DFT results

With r²SCAN, we obtain for HfNbSn (space group I4/mmm, #139) a mean atomic volume of 20.9 A^3/atom.

With PBEsol, we obtain for Al2Ga2NAs3 (space group Pmm2) a mean atomic volume of 19.1 A^3/atom.

With BEEF-vdW, we obtain for Ti3Ge (space group I4/mmm) a mean atomic volume of 16.2 A^3/atom.

With Stillinger-Weber (force field), we obtain for CdSSe$_2$Te$_3$Zn$_5$ (space group Cm, #8) a B$_0$ of 72 GPa.

Calculations on HNa$_2$P (space group I4mm, #107) with PBEsol (remark: doubtful: two programs disagree under PBEsol) yield a Voigt-Reuss-Hill Poisson ratio ν$_{VRH}$ of 0.266.

Calculations on AgHTe (space group P2$_1$/m, #11) with vdW-DF3-opt2 yield a mean atomic volume of 20.2 A^3/atom.

With optB88-vdW, we obtain for NbIrPb (space group F-43m) a lowest optical phonon frequency at Γ (imaginary shown as negative) of 157.9 cm⁻¹.

With AM05, we obtain for AlLiO$_4$Zn$_2$ (space group I-42m, #121) (remark: doubtful: it includes the strain energy of another functional's geometry) a ΔH$_f$ of -2.03 eV atom⁻¹.

Calculations on orthorhombic calcium stannate with PBEsol yield a lowest optical phonon frequency at Γ (imaginary shown as negative) of 93.29 cm⁻¹, a relative permittivity ε$_r$ (electronic contribution, averaged over directions) of 4.393 and an orientationally averaged refractive index in the long-wavelength limit of 2.096.

Calculations on Ga$_4$Mg (space group I4/m, #87) with PBEsol yield a lowest optical phonon frequency at Γ (imaginary shown as negative) of 80.43 cm⁻¹, an e-ph resistivity at room temperature (I ∥ ab) of 13.77 μΩ cm, a ρ$_{ph}$(300 K) along c of 12.32 μΩ cm, an EPC constant λ of 1.172 and an electronic mean free path at room temperature of 5.728 nm.

Calculations on Sb$_4$SeTe$_5$ (space group R-3m, #166) with HISS yield a computed E$_g$ of 0.47 eV.

Calculations on N$_3$NbTa$_2$ (space group Amm2, #38) with r2SCAN+rVV10 yield a mean density of states in a window of roughly ±0.4 eV centred on E$_F$ of 0.063 states/eV per atom.

When PbPo (Fm-3m) is measured, the volume is 35.77 Å³/atom (diffraction). With r²SCAN, we obtain for PbPo (space group F-43m) a mean atomic volume of 51.1 A^3/atom.

With r2SCAN+D4, we obtain for Ba$_3$OSi (space group Imma, #74) (remark: doubtful: it includes the strain energy of another functional's geometry) a ΔH$_f$ of -1.43 eV atom⁻¹.

Calculations on AgAsCl$_6$Cs (space group C2, #5) (ε_[001] = +0.5%, uniaxial) with LDA yield a computed E$_g$ of 0.00 eV.

Calculations on Mg2Zn3Al (space group R-3m) (+1.6% biaxial strain in the (0001) plane, other dimensions held) with PET-OMAD-S (machine-learned potential) yield an E$_{strain}$ of 4.022 meV atom⁻¹ and an avg. in-plane stress (+ = tension) of 2.343 GPa.

With mBJ, we obtain for C$_7$GeSi$_6$ (space group I-4m2, #119) a hole effective mass m$_h$* harmonically averaged over directions of 0.542 mₑ.

Calculations on AgGeP (space group R3m, #160) with PET-OMAD-S (machine-learned potential) yield a ΔH$_f$ of 0.06 eV atom⁻¹.

Calculations on Pt7Au (space group Fm-3m) with HSE06 yield a computed E$_g$ of 0.00 eV.

With r²SCAN, we obtain for Al$_2$CoPt (space group P2$_1$, #4) a ΔH$_f$ of -0.75 eV atom⁻¹.

Calculations on InKO$_2$ (space group P6$_3$/mmc, #194) with r2SCAN+D4 (remark: doubtful) yield a hole effective mass m$_h$* harmonically averaged over directions of 1.735 mₑ.

With LDA, we obtain for Cd$_4$Mo (space group Im-3m, #229) a mean density of states in a window of roughly ±0.2 eV centred on E$_F$ of 0.797 states/eV per atom, a spin polarization ratio near the Fermi energy of -33.30 % and a maximum atom-resolved spin moment of 1.241 Bohr magnetons.

With CAM-B3LYP, we obtain for Mg2Zn5Te7 (space group R3m) a computed E$_g$ of 4.74 eV.

With HSE06, we obtain for CsPN2 (space group Fd-3m) a mean atomic volume of 13.6 A^3/atom.